First-principles data

When BaNiAs (P21/c, monoclinic) is calculated with DFT-r2SCAN, the formation enthalpy is -0.91 eV per atom.

When a P-for-S substitution in YBS3 (Pna21, orthorhombic) is calculated with r2SCAN+rVV10, against HSE06's band edges, the donor transition level below the conduction band minimum is 1.76 eV and the height of the impurity acceptor level above the valence-band edge is 1.54 eV.

We ran r2SCAN+rVV10 on aluminum antimonate (AlSbO4) (I41md, tetragonal) and found that its formation enthalpy is -2.38 eV per atom.

When titanium triselenide (TiSe3) (P21/m, monoclinic) is calculated with vdW-DF-cx, the formation enthalpy is -0.87 eV per atom.

When Rb5TeCl3 (P4/nmm, tetragonal) is calculated with r2SCAN+rVV10, the atomic volume is 36.3 Å³ per atom.

We ran r2SCAN+rVV10 on a (001) slab of HfV2N (P4/nmm, tetragonal) and found that its surface energy per unit area is 1.88 J m-2.

We ran DFT-r2SCAN on Na3Sc2O4F (R-3m, rhombohedral) and found that its magnetic moment per atom is 0.00 μB/atom.

When a (100) slab of Ni2SbTe2 (Amm2, orthorhombic) is calculated with RPBE, the E_ad of C using RPBE is 4.48 eV, the RPBE E_ad(CH3) is 0.95 eV and the RPBE adsorption energy of C relative to that of CH3 is 3.53 eV.

We ran DFT (LDA) on Pr2FeAl4Si2 (I4/mmm, tetragonal) and found that its atomic volume is 18.5 Å³ per atom.

When Bi-doped Cu (0.3% Bi, grain size d = 40 nm, Σ5(310) GBs) is calculated with PBE with saddles, the host diffusion activation energy Q_GB in the covered boundary is 0.785 eV, the grain-interior solute concentration is 0.013 at%, the ΔE_seg is -1.51 eV and the log10 hours to failure is 0.79.

In experiments on YPO4 (I41/amd), the optical gap is 8.55 eV (powder, 7 K, exciton peak in VUV luminescence excitation spectrum). When zircon-type yttrium phosphate is calculated with G₀W₀@r2SCAN, the minimum direct G0W0 band gap (r2SCAN starting point) is 9.29 eV and the energy difference between the lowest direct and fundamental quasiparticle gaps (G₀W₀, r²SCAN starting point) is 0.04 eV.

We ran r2SCAN+rVV10, averaged at 300 K on HgBe2F6 (C2/c, monoclinic) and found that its average hole effective mass is 5.35 m₀.